DFT results

Al₂YLaO₆ (space group P3̄m1)
functional: DFT-PBE
cell volume per atom: 12.9 Å³/atom

PtMg (space group P2₁3), -1% biaxial strain parallel to (001)
functional: DFT-PBE
cell volume per atom: 16.3 Å³/atom

ordered Cd₀.₅Hg₀.₅Br₂ (space group P4̄m2), +1.5% biaxial strain parallel to (001)
functional: PBE+D3
cell volume per atom: 33.9 Å³/atom

GeSi₅ (space group Pmma), at a pressure of 3 GPa
functional: DFT-r2SCAN
cell volume per atom: 20.0 Å³/atom

InAuPdSn (space group F-43m)
functional: r2SCAN+rVV10
cell volume per atom: 19.8 Å³/atom

Co3PdSi4 (space group R3), +1% uniaxial strain along [0001]
functional: DFT-r2SCAN
cell volume per atom: 11.4 Å³/atom

ZrSnGe₂Si₂N₈ (space group Pm)
functional: PET-OMAD-S (machine-learned potential)
cell volume per atom: 13.1 Å³/atom

ordered AlIn₀.₅Ga₀.₅O₃ (space group P6̄m2)
functional: MACE-MPA-0 (machine-learned potential)
cell volume per atom: 11.2 Å³/atom

TiZr₂WSi₄ (space group Pm)
functional: SevenNet-0 (machine-learned potential)
cell volume per atom: 16.1 Å³/atom

Ca5As3H (space group P63/mcm), +2% biaxial strain in the (0001) plane
functional: DFT-PBEsol
cell volume per atom: 22.8 Å³/atom

tetragonal BiOI (space group P4/nmm), +1.6% biaxial strain in the (001) plane
functional: PBE+D3(BJ)
cell volume per atom: 24.7 Å³/atom
measured: unstrained BiOI (P4/nmm): volume = 24.34 Å³/atom (295 K, diffraction)

ordered W₀.₅Mo₀.₅Co₃ (space group P6̄m2), uniaxial [112̄0] strain of -1.5%
functional: EAM (force field)
cell volume per atom: 12.3 Å³/atom